Computed values

Compound	Space group	System	Method	Remark	Highest zone-center phonon [cm-1]	observed
GaAl5N6	P3m1	-3% uniaxial strain along [0001]	r²SCAN	without LO-TO splitting	910	-
Pt3S2Se4	P3m1	-	r2SCAN+rVV10	without LO-TO splitting	319	-
Rh3Ga2Al	P4/mmm	-	PBEsol	without LO-TO splitting	350	-
ZrRuRhGa	F-43m	-	HSE06	without LO-TO splitting	225	-
AgCuIn2Te4	I-42m	-	r²SCAN	without LO-TO splitting	175	-
γ-CuTi-type TiAg	-	+0.8% uniaxial strain along [110]	PBEsol	without LO-TO splitting	301	-
L21 NbFe2Al	-	-	r²SCAN	without LO-TO splitting	349	-
KB3S5	P1	-1.2% uniaxial strain along [010]	MACE-MPA-0 (machine-learned potential)	without LO-TO splitting	858	-
SrLaPd2Sb2	P-3m1	-	r²SCAN	without LO-TO splitting	191	-
Ca3La4O9	R32	-	r²SCAN	without LO-TO splitting	594	-
AuInSn	Ima2	-	PBEsol	without LO-TO splitting	144	-
rock salt MgSe	-	-3% uniaxial strain along [111], other dimensions held	LDA	without LO-TO splitting	218	-
TaPt8	I4/mmm	+0.8% uniaxial strain along [100]	EAM (force field)	without LO-TO splitting	144	-
FeRu3	C2/m	-	PBEsol	not the ground state; without LO-TO splitting	231	-
Y2Pt2Zn	Immm	-	PET-MAD-S 1.6 (machine-learned potential)	without LO-TO splitting	198	-
Nb2HgCl6	C2/m	-	HSE06+D3(BJ)	without LO-TO splitting	393	-
CaSnAs2O8	C2/m	on the lattice of CaSnP2O8	r²SCAN	without LO-TO splitting	967	-
La2Hf2O5Se2	I4/mmm	-	r²SCAN	without LO-TO splitting	864	-
Pd2AgAs	Fm-3m	-	GAM	without LO-TO splitting	178	-
Ga2Al2As3Sb	Cmm2	-	PBEsol	without LO-TO splitting	356	-
CBrN	Pmmn	at 4 GPa	HSE06+D3	without LO-TO splitting	2344	CBrN (Pmmn) at ambient pressure: highest zone-centre phonon 2190 cm⁻¹ (polycrystal, 78 K, Raman)
CuO	F-43m	-2.4% uniaxial strain along [110]	PBEsol	without LO-TO splitting	333	unstrained CuO (monoclinic (tenorite), C2/c): highest zone-centre phonon 625 cm⁻¹ (powder, 300 K, Raman spectroscopy)
Na2CaHfTe4	P2/m	at 6 GPa	r²SCAN	without LO-TO splitting	244	-
Zr2PdAl3	R-3m	-	HSE06	without LO-TO splitting	450	-